Calculated properties

Crystal  Symmetry  System  Method  Remark  Result  experiment
TiSi2O6  C2  -  SevenNet-l3i5 (machine-learned potential)  -  atomic volume 15 Å³/atom  -
GeSi3O8  C2  at 8 GPa  SevenNet-l3i5 (machine-learned potential)  -  atomic volume 12 Å³/atom  -
SiGe  Pmc2_1  -  DFT (PBE)  -  isotropic shear modulus μ (Hill approximation) 54.91 GPa; polycrystalline Young's modulus (Hill) 132.4 GPa  -
zinc-blende BeS  F-43m  -  PET-OMat-S (machine-learned potential)  -  bulk modulus 93 GPa  bulk modulus 105 GPa
FeCoNi  P3m1  +1% biaxial strain in the (0001) plane  DFT (PBE)  -  cell parameter a 2.524 angstrom; lattice constant c 6.153 angstrom; mass density 8.486 g/cm³; mean nearest-neighbor separation 2.506 angstrom; d_min(Ni–first shell) 2.503 angstrom; maximum first-shell Ni–neighbour separation r_max 2.524 angstrom  -
BaS  F-43m  -  GW (G0W0@LDA)  -  computed E_g (direct) 4.678 eV  BaS (phase not stated): smallest direct gap 3.94 eV (2 K, at X)
beta-MgCl2  -  -  HSE06@PBE  -  computed band-gap energy 6.9 eV  MgCl2 (R-3m): band gap 9.2 eV
W2Ti2SeTe7  P3m1  -  MACE-MPA-0 (machine-learned potential)  doubtful: it includes the strain energy of another functional's geometry  formation enthalpy -0.4 eV/atom  -